Simulation summary

According to PBE0@PBE, InGaO3 (space group R32, no. 155) has a calculated band gap of 3.62 eV. Experimentally, InGaO3 (β-Ga2O3 type, C2/m) has a band gap of 3.3 eV (approximate).
At the GW (G0W0 from PBE) level, ordered Ge0.375Si0.625 (space group Cmm2, no. 35) (under 4 GPa pressure) shows a calculated band gap of 0.75 eV.
According to r2SCAN+rVV10, ordered Sb2Se1.5Te1.5 (space group P-1, no. 2) ((001) in-plane biaxial strain of +2%) has a calculated band gap of 0.00 eV. As measured, unstrained Sb2Se1.5Te1.5 (alloy) has an optical gap of 0.09 eV (optical properties).
According to r2SCAN meta-GGA, NaLi2Bi3S6 (space group C2/m, no. 12) has a calculated band gap of 1.80 eV.
According to SCAN, ZnSnO3 (zinc metastannate) (space group R3c, no. 161) has a calculated band gap of 1.55 eV. In the lab, it shows a band gap of 3.4 eV.
According to GW (G0W0 from PBE), AlBN2 (space group Amm2) has a calculated band gap of 3.72 eV.
At the GGA-PBE level, Sr2ZrFeO6 (space group Fm-3m, no. 225) (-1.6% uniaxial deformation along [110]) shows a calculated band gap of 0.00 eV.
According to GGA-PBE, PdIn (space group Pm-3m) (-3% uniaxial strain along [110]) has a calculated band gap of 0.00 eV. In experiments on unstrained PdIn (B2, Pm-3m), the band gap is 0 eV (a metal, no gap).
At the DFT-LDA level, KScSTe (space group R3m, no. 160) (-0.75% uniaxial deformation along [11-20]) shows a calculated band gap of 0.59 eV.
At the DFT-LDA level, C14 Laves phase NbFe2 (spin polarisation off) shows a calculated band gap of 0.00 eV.
At the HSE06 hybrid DFT level, ordered Ta0.5Nb0.5VO5 (space group Pm, no. 6) ((100) in-plane biaxial strain of +2.4%, no out-of-plane cell relaxation) shows a calculated band gap of 3.08 eV.
At the PBE0@PBE level, Mg2ZnO3 (space group I4/mmm, no. 139) (+0.8% uniaxial deformation along [100]) shows a calculated band gap of 5.04 eV.
At the PBE0@PBE level, ordered CsO3Br0.5Cl0.5 (space group Cm, no. 8) shows a calculated band gap of 6.38 eV.
According to HSEsol, Hf3GeO8 (space group R-3) has a calculated band gap of 5.15 eV.
At the r2SCAN meta-GGA level, HfGe2TiO8 (space group C2/m) (-2% biaxial strain in the (010) plane) shows a calculated band gap of 2.02 eV.
According to DFT-LDA, Sc5FeSb3 (space group P63/mcm) has a calculated band gap of 0.00 eV.
According to GGA-PBE, PdInAl (space group F-43m, no. 216) has a calculated band gap of 0.00 eV.
According to GW (G0W0 from PBEsol), wurtzite aluminum antimonide ((0001) in-plane biaxial strain of -1.5%) has a calculated band gap of 1.54 eV. Experimentally, unstrained AlSb (phase not stated) has a band gap of 1.6 eV (indirect, conduction minimum near X).
According to GGA-PBEsol, KNiPS4 (space group P42/mnm) has a calculated band gap of 0.89 eV.
At the r2SCAN meta-GGA level, rock-salt SnSe (space group Fm-3m) (+2% biaxial strain in the (001) plane) shows a calculated band gap of 0.00 eV. Experimentally, unstrained SnSe (orthorhombic distorted rocksalt) has a band gap of 0.9 eV.
At the HSE06@PBE level, ordered ZnSe0.5Te0.5 (space group R3m, no. 160) shows a calculated band gap of 1.26 eV. Experiment gives ZnSe0.5Te0.5 (alloy, F-43m) a band gap of 2.3 eV.
According to HSE06 hybrid DFT, Mn2P2S3Se3 (space group R3) has a calculated band gap of 2.59 eV.
At the HSE06 hybrid DFT level, ordered Zr0.5Ti0.5O2 (space group Cm, no. 8) (+1.6% uniaxial deformation along [010]) shows a calculated band gap of 4.67 eV. When unstrained Zr0.5Ti0.5O2 (alloy, Pbcn) is measured, the band gap is 3.65 eV (diffuse reflectance at room temperature).
According to WC, LuScSi2O7 (space group C2/c, no. 15) (33% unlike-species pairs, C2 ordering) (remark: doubtful: a label or description may not fit the structure that was computed) has a calculated band gap of 4.39 eV.